orthorhombic BaCu2Se2 was studied in r2SCAN, where its volume equals 21.7 Å³/atom. Measurements on BaCu2Se2 (Pnma) find a volume of 21.75 Å³/atom (diffraction).